First-principles data

Within HSE06+BSE, RbLiSnCl6 (space group P312) (at 4 GPa) is found to have a binding energy of the lowest direct exciton of 1.472 eV, an energy of the lowest bright exciton of 3.378 eV and a refractive index at 589 nm with excitons of 1.929.
gamma′-gallium selenide was studied in r²SCAN+D3(BJ), where its lowest optical phonon at the zone centre (negative if imaginary) equals 60.28 cm⁻¹, its mean lattice thermal conductivity at 300 K equals 15.48 W/(m K), its lattice thermal conductivity across the c axis at 300 K equals 22.30 W/(m K) and its mean lattice thermal conductivity at 300 K with a single isotope of each element equals 16.14 W/(m K). Measurements on GaSe (P-6m2) find a thermal conductivity of 2 W/(m K) (single crystal, along c, 300 K, read from curves of Guseinov & Rasulov 1966). Measurements on GaSe (phase not stated) find a thermal conductivity of 9 W/(m K) (in the basal plane).
Within DFT (PBEsol), Sn3Si2 (space group R-3m) (remark: without LO-TO splitting) is found to have a top optical phonon of 438 cm-1.
Within hybrid DFT (HSE06), Mg3Ti4Al (space group P4/mmm) is found to have a theoretical band gap of 0.00 eV.